Simulation summary

Experimentally, Ga4PAs3 (alloy, F-43m) has a band gap of 1.72 eV (film, photoluminescence). Within PBE0@PBE, Ga4PAs3 (space group Fmm2) is found to have a theoretical bandgap of 2.33 eV.
YIn2AlN4 (space group I4/mmm) was studied in HSE03, where its theoretical bandgap equals 0.85 eV.